First-principles data

Crystal & Space group & Case & Theory & Remark & Result & lab value \\
\hline
CdI2-type hafnium diselenide & - & - & optB88-vdW & - & lowest optical phonon frequency at Γ (imaginary shown as negative) 92.48 cm-1 & - \\
CNTa4 & P31m & +1% equibiaxial strain in (0001), other strain components zero & SevenNet-0 (machine-learned potential) & - & ΔE vs. the undeformed cell 5.026 meV/atom; average of the two in-plane principal stresses (tension taken as positive) 5.682 GPa & - \\
In2SSe & P3m1 & P3m1 ordering, 33% unlike pairs & r2SCAN+D3(BJ)-ATM & - & formation energy from the elements -0.70 eV/atom & - \\
CdMg2S4Zn & P3m1 & fixed Mg2CdZnSe4 cell & PET-OMAD-S+D3(BJ) (machine-learned potential) & - & elastic constant C44 19.04 GPa; ν_VRH 0.252; polycrystalline longitudinal sound velocity 4.623 km/s; transverse acoustic velocity vT in polycrystalline form 2.664 km/s; Debye temperature from elastic wave velocities 301.8 K & - \\
β′-AgZn & Pm-3m & - & optB88-vdW & - & elastic constant C44 48.74 GPa; ν_VRH 0.398 & C44 54.8 GPa (ultrasonic pulse-echo data of Matsuo 1980) \\
O6SnSr2Ti & Pmm2 & - & HSE06 & - & calculated direct gap Eg,dir 4.391 eV & - \\
Mo5N6W & C2/m & under uniaxial strain of +1% in the [010] direction & PBEsol & - & atomic volume 9.9 Å³ per atom & - \\
Al3O6Sc & P-3m1 & at a pressure of 4 GPa & PET-MAD-S 1.6 (machine-learned potential) & - & atomic volume 9.5 Å³ per atom & - \\
Bi2FeS4 & Pnma & at a pressure of 3 GPa & r2SCAN & doubtful & lattice parameter a 11.17 angstrom; b lattice parameter 3.701 angstrom; c-axis lattice parameter 13.55 angstrom; D_calc 7.138 g/cm^3; average nearest-neighbour interatomic distance 2.383 angstrom; mean distance between the Bi site and its first-shell neighbors 2.865 angstrom & - \\
Ag3CuPd2Sn2 & Pm & - & r2SCAN & - & atomic volume 17.0 Å³ per atom & - \\
GeSi3 & Fmm2 & -2% biaxial strain parallel to (100) & PBE & - & lattice parameter a 3.954 angstrom; b lattice parameter 9.342 angstrom; c-axis lattice parameter 9.455 angstrom; D_calc 2.984 g/cm^3; average nearest-neighbour interatomic distance 2.366 angstrom; shortest Ge–neighbor distance in the first coordination shell 2.394 angstrom & - \\
Ga4S3Se5Tl4 & P3m1 & -2% biaxial strain parallel to (0001) & PBE+D3(BJ) & - & out-of-plane strain ε⊥ for the (0001) orientation 1.240 % & - \\